Benchmark for Ca2Ni7P4 (Pmn21)

### Volume
| source | value | notes |
|---|---|---|
| r2SCAN+rVV10 | 13.11 Å³/atom | calculated |
| r2SCAN | 13.25 Å³/atom | calculated |
| PBE | 13.46 Å³/atom | calculated |
| lab | 13.61 Å³/atom | diffraction |